Simulation summary

We ran SevenNet-0+D3(BJ) (machine-learned potential) on HfTi₃O₈ in #115 ((100)-plane biaxial strain: -0.5%) and found that its average volume per atom is 12.1 Å3/atom.
When ZrNb₂IrSi₄ in #6 is calculated with PET-OMat-S (machine-learned potential), the average volume per atom is 15.7 Å3/atom.
We ran SevenNet-0 (machine-learned potential) on Pb3MgO4 in P4/mmm and found that its average volume per atom is 17.6 Å3/atom.
We ran PET-OMat-S (machine-learned potential) on Co3PtNi3 in R3m (-2% uniaxial strain along [0001]) and found that its average volume per atom is 11.6 Å3/atom.
We ran MACE-MPA-0 (machine-learned potential) on Cu₂NiSn in #6 (+1% uniaxial deformation along [100]) and found that its average volume per atom is 13.9 Å3/atom. Experiment gives unstrained Cu2NiSn (Fm-3m) a volume of 13.26 Å³/atom (diffraction).
We ran SevenNet-0+D3(BJ) (machine-learned potential) on Pb₂HfTiO₆ in #123 and found that its average volume per atom is 13.3 Å3/atom.
When InNa₃Se₂ in #47 is calculated with PET-OMAD-S (machine-learned potential), the average volume per atom is 31.4 Å3/atom.
When HfPtS₂Se₂ in #164 is calculated with rev-vdW-DF2, the average volume per atom is 21.8 Å3/atom.
When Ge (germanium) in #96 (-1.2% uniaxial deformation along [110]) is calculated with DFT-PBE, the average volume per atom is 21.5 Å3/atom. When unstrained Ge (P43212) is measured, the volume is 20.45 Å³/atom (diffraction).
When GaAl₂N₃ in #71 ((001)-plane biaxial strain: -1%) is calculated with DFT-PBE, the average volume per atom is 8.7 Å3/atom.
When Be₅Au in #216 is calculated with DFT-PBEsol, the average volume per atom is 9.3 Å3/atom. In experiments on it, the volume is 9.44 Å³/atom (diffraction).
When PbHgSeTe in #186 ((0001)-plane biaxial strain: +0.8%) is calculated with PET-OMAD-S+D3(BJ) (machine-learned potential), the average volume per atom is 32.6 Å3/atom.
When Pt₄TiSi₃ in #6 ((010)-plane biaxial strain: -0.8%) is calculated with MACE-MPA-0 (machine-learned potential), the average volume per atom is 15.8 Å3/atom.
When ScAlP2 in P4/mmm is calculated with DFT-PBEsol, the average volume per atom is 17.3 Å3/atom.
We ran PBEsol+U on TeMoO₆ in #123 and found that its average volume per atom is 13.5 Å3/atom.
We ran MACE-MPA-0 (machine-learned potential) on Sr2NbSnO6 in P4/mmm (at 2.5 GPa) and found that its average volume per atom is 13.6 Å3/atom.
When Lu2GaScO6 in P-6m2 is calculated with PET-OMAD-S (machine-learned potential), the average volume per atom is 12.6 Å3/atom.
We ran SevenNet-0 (machine-learned potential) on HgZn7Te8 in Pm and found that its average volume per atom is 30.4 Å3/atom.
When cubic perovskite rubidium zinc fluoride in #221 is calculated with DFT-PBEsol, the average volume per atom is 13.8 Å3/atom. As measured, RbZnF3 (P63/mmc) has a volume of 14.50 Å³/atom (diffraction).
We ran PBE+D3(BJ) on BiSbSTe₂ in #8 ((100)-plane biaxial strain: +1.6%) and found that its average volume per atom is 30.1 Å3/atom.
We ran WC on spinel zirconium(IV) nitride and found that its average volume per atom is 13.4 Å3/atom. When Zr3N4 (I-43d) is measured, the volume is 10.94 Å³/atom (diffraction).
When Sn₂Si₃Ge₅ in #119 ((100)-plane biaxial strain: +3%) is calculated with WC, the average volume per atom is 25.5 Å3/atom.
When Ge3Si5 in Pm is calculated with DFT-r2SCAN, the average volume per atom is 21.0 Å3/atom.
We ran PET-OMAD-S (machine-learned potential) on Ag3In4 in I4/mmm and found that its average volume per atom is 21.3 Å3/atom.
We ran DFT (LDA) on Hf₂Pd in #139 and found that its average volume per atom is 18.3 Å3/atom. Measurements on it find a volume of 19.48 Å³/atom (diffraction).
We ran DFT-PBE on TiNb₂N₃ in #71 and found that its average volume per atom is 10.4 Å3/atom.
When ZrTiO4 in Pmn21 (+2% biaxial strain in the (001) plane) is calculated with rigid-ion Morse (force field), the average volume per atom is 19.4 Å3/atom.
We ran r2SCAN+rVV10 on GeBiSbTe₄ in #166 (P = 2 GPa) and found that its average volume per atom is 30.2 Å3/atom.
When Fe₄Co₃Ni in #25 ((010)-plane biaxial strain: -1%) is calculated with DFT-PBEsol, the average volume per atom is 10.7 Å3/atom.
We ran DFT-PBEsol on NbCrCN in #156 ((112̄0)-plane biaxial strain: +2%) and found that its average volume per atom is 9.7 Å3/atom.
When LiLa₃In₄ in #107 is calculated with DFT-PBEsol, the average volume per atom is 27.9 Å3/atom.
When ZrTaTi₂Si₄ in #65 (+0.5% uniaxial deformation along [100]) is calculated with DFT-PBEsol, the average volume per atom is 15.4 Å3/atom.